Calculated properties

β-LiAl (Fd-3m) (at 5 GPa) was studied in PBE, where its calculated Eg equals 0.0 eV. When LiAl (NaTl type, Fd-3m) at ambient pressure is measured, the band gap is 0 eV (metallic, no gap). orthorhombic Li₂NiO₂ was studied in rev-vdW-DF2, where its θD^el equals 578.1 K. Within PBE+D3, MgSnN₂ (R3m) is found to have a lowest zone-center optical phonon frequency (negative if imaginary) of 106.7 cm-1. GaAl3O6 (R3) (-1.2% biaxial strain in the (0001) plane) was studied in SevenNet-l3i5 (machine-learned potential), where its E(ε) − E(0) equals 4.244 meV per atom and its average in-plane stress (σxx + σyy)/2 (tensile > 0) equals -6.360 GPa. ordered Ba₀.₅Ca₀.₅NbO₃ (P4/mmm) (at the lattice parameters of SrCaNb₂O₆) was studied in PBEsol, where its mean distance to the closest neighbouring atom equals 2.151 Å and its mean distance between the barium site and the 12 closest atoms equals 2.867 Å. Within r2SCAN, SnPb₃Se₂Te₂ (C2/m) is found to have a mean distance between the lead site and the 6 closest atoms of 3.183 Å. Within PBEsol, Cs₂NaScI₆ (Fm-3m) is found to have a cell volume per atom of 42 Å³/atom. ordered Ba₀.₅Ca₀.₅TiO₃ (Fm-3m) (-1.5% equibiaxial strain in (111)) was studied in r2SCAN+SOC (remark: doubtful: the result may have an error that comes from the set-up or the analysis), where its CBM effective mass equals 0.60 m0. Within revPBE, a sheet of PbMnCl2I2 (+1.2% biaxial strain in its plane) is found to have an E_vac − E_CBM of 3.7 eV. Within MACE-MPA-0 (machine-learned potential), LaCuPS (P4/nmm) is found to have an E_f of -1.1 eV per atom. Within PET-OMat-S (machine-learned potential), ScNbGe₂Te₂ (P4mm) is found to have an E_f of -0.6 eV per atom. Within rev-vdW-DF2, Mo4SSeTe6 (P3m1) is found to have a cell volume per atom of 24 Å³/atom. rutile TiO₂ (P4₂/mnm) (+3% axial strain in the [110] direction) was studied in GFN1-xTB (tight binding), where its calculated Eg equals 1.5 eV. In the lab, unstrained TiO2 (rutile, P42/mnm) shows a band gap of 3.05 eV (approximate). Within r2SCAN+D3(BJ), GaBN₂ (Pmm2) (at the lattice parameters of AlBN₂) is found to have a calculated Eg of 2.4 eV. Y2Pt8GaAl (Cmmm) was studied in PBEsol, where its ρ equals 14.68 g/cm³, its mean distance to the closest neighbouring atom equals 2.634 Å, its lattice parameter a equals 5.440 Å, its lattice parameter b equals 8.654 Å, its c-axis length equals 8.821 Å and its avg. 1NN shell distance (Pt site) equals 2.669 Å. Within PET-OMAD-S (machine-learned potential), In3Al3N4P2 (P3m1) is found to have an elastic stiffness constant C44 of 38.28 GPa, a Poisson's ratio from the Hill-averaged bulk and shear moduli of 0.335, a calculated Vickers hardness (empirical relation) of 6.454 GPa, a polycrystalline longitudinal elastic wave velocity vl of 6.063 km s⁻¹, a polycrystalline transverse sound velocity of 3.020 km s⁻¹ and a θD^el of 400.0 K. Within SevenNet-l3i5 (machine-learned potential), B1 InP is found to have a cell volume per atom of 21 Å³/atom. Measurements on InP (F-43m) find a volume of 25.03 Å³/atom (diffraction). Within r2SCAN, Ruddlesden–Popper Ba₃Zr₂O₇ is found to have a ρ of 6.076 g/cm³, a mean distance to the closest neighbouring atom of 2.264 Å, a lattice parameter a of 4.203 Å, a c-axis length of 21.85 Å and an avg. 1NN shell distance (O site) of 2.104 Å. Within PBE, an ultrathin sheet of VS₂ is found to have an electron work function of 5.9 eV. AlBN2 (P3m1) (+4.5% biaxial strain in the (0001) plane) was studied in PBEsol, where its calculated min. direct gap equals 4.260 eV. δ1-MoN was studied in BLYP, where its electronic density of states near the Fermi level (within about 0.2 eV) equals 0.547 states/eV per atom and its ⟨vF⟩ equals 6.215 10⁵ m/s. Ti2TaVC4 (C2/m) (-4.5% biaxial strain in the (001) plane) was studied in LAK, where its electronic density of states near the Fermi level (within about 0.2 eV) equals 0.328 states/eV per atom. B1 BaS was studied in PET-OMat-S (machine-learned potential), where its E_f equals -2.1 eV per atom. Measurements on BaS (Fm-3m) find a formation enthalpy of -460 kJ/mol, or -2.384 eV/atom (298 K). Within PBEsol, ordered CuGa₀.₅Al₀.₅Te₂ (I-4) is found to have an E_f of -0.3 eV per atom.